Computed values

Ag2GeS3 in Cc by r²SCAN+rVV10 -> enthalpy of formation -0.3 eV per atom [experiment: Ag2GeS3 (Cmc21): formation enthalpy = -198 kJ/mol (298 K, EMF)]
Ga11RuSe30 in P1 by r²SCAN+rVV10 -> enthalpy of formation -0.4 eV per atom
Bi7IrAs8S24 in #1 by r²SCAN+rVV10 -> enthalpy of formation -0.3 eV per atom
Ca8Zn7BeO16 in #8 by r²SCANh -> enthalpy of formation -2.5 eV per atom
BaGa2Se4 in #66 by r²SCAN -> enthalpy of formation -1.3 eV per atom
ThTc2Si2 in #139 by r²SCAN -> enthalpy of formation -0.7 eV per atom
Zr5Pb3 in P63/mcm by r²SCAN+rVV10 -> enthalpy of formation -0.4 eV per atom [experiment: formation enthalpy = -404.8 kJ/mol (high-temperature direct synthesis calorimetry)]
LiEr3Ir2 in #123 by r²SCAN -> enthalpy of formation -0.7 eV per atom
KAlTe2 in #15 by HSE06+D3 -> enthalpy of formation -0.9 eV per atom
TiMoGaC in #164 by r²SCAN -> enthalpy of formation -0.5 eV per atom
Sc(TeO3)F in #11 by r²SCAN -> enthalpy of formation -2.6 eV per atom
EuRhIn in Pnma by r²SCAN -> enthalpy of formation -0.7 eV per atom
MgGa2SnN4 in I-42m by r²SCANh -> enthalpy of formation -0.5 eV per atom
Sr2IrO5 in #62 by r²SCAN -> enthalpy of formation -2.1 eV per atom
TiMnPt2 in #139 by r²SCAN -> enthalpy of formation -0.9 eV per atom
InCrCl6 in #5 by r²SCAN+rVV10 -> enthalpy of formation -1.5 eV per atom